First-principles data

tetragonal SrTiO3 (I4/mcm) by PBE => energy of formation -3.1 eV per atom [lab value: SrTiO3 (Pm-3m): formation enthalpy = -3.463 eV/atom (298 K, Kubaschewski's thermochemical tables)]
xenotime YPO4 by PBE (remark: doubtful: it includes the strain energy of another functional's geometry) => energy of formation -3.0 eV per atom
Ta2PdS6 (tantalum palladium sulfide) (C2/m) by LDA (remark: doubtful: it includes the strain energy of another functional's geometry) => energy of formation -1.0 eV per atom
Cs3SrPb2Cl9 (P-3m1) by r2SCAN+D3(BJ) (remark: doubtful: it includes the strain energy of another functional's geometry) => energy of formation -2.1 eV per atom
Cs-Ga compound CsGa3 (I-4m2) by PBE => energy of formation -0.2 eV per atom
ordered Cs0.5K1.5AgBi (Pm) by PBE => energy of formation -0.3 eV per atom
Mg5Cd2Se7 (magnesium cadmium selenide) (Immm) by LDA => energy of formation -1.0 eV per atom
W3Pd2GeSi3 (Fmm2) by PET-MAD-S 1.6 (machine-learned potential) (remark: doubtful: it relaxed to a cell whose proportions differ from the given one's by over 8%) => energy of formation 0.1 eV per atom
TiVSi4 (F222) by PBE => energy of formation -0.5 eV per atom
Be2Mg2ZnO5 (beryllium magnesium zinc oxide) (Imm2) by LAK (remark: doubtful: it includes the strain energy of another functional's geometry) => energy of formation -2.6 eV per atom
ordered Sb2S0.5Se0.5Te2 (Cm) by PBE+D3(BJ) => energy of formation -0.2 eV per atom
SiSb2O7 (P63/m) by SevenNet-0 (machine-learned potential) => energy of formation -1.5 eV per atom
La-Ce-Ni-Cu compound LaCeNi5Cu5 (Amm2) by optB88-vdW (remark: doubtful: it includes the strain energy of another functional's geometry) => energy of formation -0.3 eV per atom
InGa3O6 (R3) by SCAN (remark: doubtful: it includes the strain energy of another functional's geometry) => energy of formation -2.0 eV per atom
Y-Ni-Pd-Al compound Y3NiPd2Al3 (P-6) by r2SCAN+rVV10 => energy of formation -0.8 eV per atom
BaZrAl4Si4 (barium zirconium aluminum silicide) (P2/m) by RPBE (remark: doubtful: it includes the strain energy of another functional's geometry) => energy of formation -0.2 eV per atom